According to r2SCANh, ScAlAs2 (I-42d, tetragonal) has a formation energy from the elements of -0.83 eV/atom.
When P (phase not stated) is measured, the cohesive energy is 79.2 kcal/mol (298 K). When P (yellow (white) phosphorus, I-43m) is measured, the density is 1.82 g/cm³ (293 K). According to r2SCAN+rVV10, P (Cmmm, orthorhombic) has a calculated density of 3.38 g cm⁻³, a formation energy with respect to competing phases of 235 meV atom⁻¹, a cohesive energy of the solid of 3.31 eV/atom and a N(EF) of 0.41 per eV per atom.
At the DFT (r2SCAN) level, Li3VO4 (I-42m) shows a magnetic moment of 0.00 μ_B/atom.
According to r2SCAN+U, NiMnWO6 (P42nm, tetragonal) has a calculated density of 7.10 g cm⁻³ and a formation energy with respect to competing phases of 37 meV atom⁻¹.
At the DD-r2SCANH with spin-orbit coupling level, Lu2ZnZrO6 (Cmc21, orthorhombic) shows an offset of the lowest direct gap above the band gap computed with DD-r²SCANH of 0.00 eV.
According to DFT (r2SCAN), BaZnAs2 (Imm2, orthorhombic) has a calculated density of 5.77 g cm⁻³, a formation energy with respect to competing phases of 23 meV atom⁻¹ and a cohesive energy of the solid of 3.18 eV/atom.
At the DFT (PBE) level, K2PtP2 (Cmcm, orthorhombic) shows a theoretical Eg^dir of 1.58 eV.
When MnO2 (Pnma) is measured, the density is 4.83 g/cm³ (ramsdellite, measured specific gravity). When MnO2 (phase not stated) is measured, the cohesive energy is 1299.1 kJ/mol (298.15 K, atomisation enthalpy at 298 K). At the DFT (r2SCAN) level, ramsdellite MnO2 (Pnma, orthorhombic) shows a calculated density of 4.88 g cm⁻³, a formation energy with respect to competing phases of 9 meV atom⁻¹ and a cohesive energy of the solid of 4.97 eV/atom.
At the RPBE against the same mixture level, LiH6AsO6 (R3, rhombohedral) (compare: mixture) shows a RPBE reaction energy for formation from the competing phases of 51 meV atom⁻¹.
At the r2SCAN+rVV10 level, Na2CdSe2 (P212121) shows a formation energy from the elements of -1.05 eV/atom.
At the DD-r2SCANH level, AlP3O9 (I-42d, tetragonal) shows an offset of the lowest direct gap above the band gap computed with DD-r²SCANH of 0.00 eV.
In the lab, KZn4P3 (R-3m) shows a volume of 20.19 Å³/atom (200 K, diffraction). At the LAK level, KZn4P3 (R-3m, rhombohedral) shows a volume of 20.6 Å^3/atom.
At the DFT (r2SCAN) level, NiBe (P213, cubic) shows a magnetic moment of 0.00 μ_B/atom.
Experimentally, LiHS (P42/mmc) has a density of 1.38 g/cm³. According to DFT (r2SCAN), LiHS (P4122, tetragonal) has a calculated density of 1.41 g cm⁻³, a formation energy with respect to competing phases of -29 meV atom⁻¹ and a cohesive energy of the solid of 3.16 eV/atom.
At the DFT (r2SCAN) level, Sc3GeC (Pm-3m, cubic) shows a formation energy from the elements of -0.85 eV/atom.
At the r2SCAN+rVV10 level, HfTiTe (C2/m, monoclinic) shows a formation energy from the elements of -0.54 eV/atom.
According to DFT (r2SCAN), Lu2Ni6Zn11 (R-3m, rhombohedral) (treated as non-magnetic) has a volume of 13.8 Å^3/atom.
At the DFT (r2SCAN) level, antiperovskite FeCo3N shows a volume of 10.3 Å^3/atom.
According to DFT (r2SCAN), Rb2PtHg (Fm-3m, cubic) has a magnetic moment of 0.00 μ_B/atom.
According to DFT (PBE), perovskite SrIrO3 has a magnetic moment of 0.05 μ_B/atom.
According to r2SCAN+U, CoMnFe2O6 (R3) has a calculated density of 5.40 g cm⁻³ and a formation energy with respect to competing phases of 27 meV atom⁻¹.
At the r2SCAN+rVV10 level, Cs2NiSnCl6 (R-3m) shows a maximum atomic magnetic moment μ_max of 1.61 Bohr magnetons, a saturation magnetisation μ_0M_s of 0.00 T and an E(lowest non-FM order) − E(FM) of -12 meV per magnetic atom.
At the DFT (PBE) level, NiMnSb2O6 (P21/c, monoclinic) shows a maximum atomic magnetic moment μ_max of 2.41 Bohr magnetons, a saturation magnetisation μ_0M_s of 0.00 T and an E(lowest non-FM order) − E(FM) of -7.1 meV per magnetic atom.
Experimentally, NiBi3 (Pnma) has a formation enthalpy of -8.001 kJ/mol, or -0.02073 eV/atom (298.15 K, solution calorimetry in liquid Bi). According to DFT-LDA, NiBi3 (Pnma, orthorhombic) (compare: mixture) has a V0 (LDA) of 24.74 Å^3/atom and an E_f (LDA) of -0.054 eV/atom.
According to hybrid DFT (HSE06), CsCaSb (P63/mmc, hexagonal) has a theoretical Eg^dir of 1.04 eV.
According to DFT (r2SCAN), LiYSiO4 (P21/c) has a volume of 11.8 Å^3/atom.
According to DFT (r2SCAN), Nb3Mn2FeB3 (Cmcm, orthorhombic) has a formation energy from the elements of -0.54 eV/atom.
According to DFT (r2SCAN), SrCuN (P42/mmc, tetragonal) has a formation energy from the elements of -0.53 eV/atom.
At the DFT (r2SCAN) level, Lu6VSb2 (P-62m, hexagonal) shows a formation energy from the elements of -0.56 eV/atom.
According to hybrid DFT (HSE06), BaGaH4 (C2/m, monoclinic) has a formation energy from the elements of -0.35 eV/atom.
At the DFT (r2SCAN) level, Ti3P (Pnma) shows a formation energy from the elements of -0.89 eV/atom.
At the r2SCAN+U level, Ag3Mn2Sb3O12 (R3, rhombohedral) shows a theoretical bandgap of 0.88 eV.